## MgTiTe2 (P63/mmc)
PET-OMat-S (machine-learned potential) results
atomic volume: 24.1 Å3/atom

## Magnéli phase Ti9O17, ε_biax = +2% in the (010) plane
r²SCAN+D3(BJ)-ATM results
atomic volume: 10.7 Å3/atom
experimental value: unstrained Ti9O17 (P-1): volume 10.45 Å³/atom (diffraction)